| crystal | symmetry | system | method | remark | result | lab value |
|---|---|---|---|---|---|---|
| Y₇In₈VTe₁₆ | #166 | - | HSEsol | - | V/N 31.8 Å^3/atom | - |
| T′-lanthanum copper oxide | #139 | - | r2SCAN | - | K_0 139 GPa | La2CuO4 (orthorhombic, Cmce): bulk modulus 135 GPa (powder, neutron diffraction) |
| YSc₂SbTe₃ | #11 | - | r²SCAN+rVV10 | - | net magnetization 0.00 Bohr magnetons per atom | - |
| gamma-eucryptite (LiAlSiO4) | Pc | - | r2SCAN | - | theoretical bandgap energy 5.90 eV | - |
| PbAu₃O₆ | #148 | - | r2SCAN | - | G 16 GPa; Young's modulus 45 GPa | - |
| HoVO4 | I41/amd | - | r2SCAN | - | G 56 GPa; Young's modulus 149 GPa | - |
| KPd2Hg3 | Cmcm | - | r2SCAN | - | theoretical bandgap energy 0.00 eV | - |
| CaNiPd₃O₈ | #166 | (0001)-oriented surface | r2SCAN | - | ionization energy 3.31 eV | - |
| BaCe₂EuO₆ | #26 | - | HSE06 (on a learned potential's structures, which DFT didn't relax again where its forces were small, with any size correction from that potential's own relaxations, and in HSE06's lattice) | here with no correction for the supercell's size | E_m (Cu_i, lowest-barrier path, HSE06) 0.881 eV | - |
| Rb2MnF8 | Pnma | - | r²SCAN+rVV10 | the magnetic order is undecided | net magnetization 0.09 Bohr magnetons per atom | - |
| CaTh₂As₃ | #71 | - | r²SCAN+rVV10 | - | theoretical bandgap energy 0.00 eV | - |
| BaHfN₂ | #129 | - | QSGW with the vertex | - | quasiparticle band gap from QSGW including vertex corrections 2.77 eV; smallest direct gap in vertex-corrected quasiparticle self-consistent GW 2.90 eV | band gap 2.17 eV (polycrystal, optical absorption edge), smallest direct gap 2.18 eV (298 K, diffuse reflectance) |
| Tb₅Au₂Bi | #140 | - | r2SCAN | - | V/N 27.1 Å^3/atom | - |
| TaGa₂ | #63 | (010)-oriented surface, slab: large | the study of adsorption in BEEF-vdW (on RPBE's structures) | - | BEEF-vdW ensemble uncertainty in the H adsorption energy 0.14 eV | - |
| Sr2HgS3 | Fdd2 | - | r2SCAN | - | self-trapped hole level depth 0.96 eV; STH binding energy 0.35 eV | - |
| MnBe₂Si | #160 | - | r2SCAN | - | K_0 107 GPa | - |
| Cu₄ZrS₄ | #121 | - | HSE06 | - | net magnetization 0.00 Bohr magnetons per atom | - |
| Sm₂Pd₂In | #127 | - | r2SCAN | 4f moments left out | net magnetization 0.00 Bohr magnetons per atom | - |
| LiSi2N3 | Cmc21 | - | r2SCAN | - | theoretical direct gap E_g^dir 6.19 eV | - |
| GeAs₄S₈ | #216 | - | HSE06 | - | theoretical direct gap E_g^dir 2.07 eV; theoretical band gap with SOC 1.44 eV | - |
| CoTe (cobalt monotelluride) | #194 | (101̄1)-oriented surface, another cut of the same face | r²SCAN+rVV10 | - | surface energy σ 0.98 J m-2 | - |
| Mg15WSi16O48 | Cm | - | r2SCAN | - | density 4.31 g/cm^3; decomposition energy ΔE_d (compound minus competing phases) 297 meV/atom; cohesive energy per atom 5.79 eV atom⁻¹ | - |
| ZrSnO₃ | #148 | start: r²SCAN | G0W0@r²SCAN | - | lowest direct r2SCAN+G0W0 bandgap 4.50 eV; energy difference between the lowest direct and fundamental quasiparticle gaps (G₀W₀, r²SCAN starting point) 0.97 eV | - |
| Hf₃Cu₄Ge₂ | #189 | - | r2SCAN | - | V/N 15.3 Å^3/atom | - |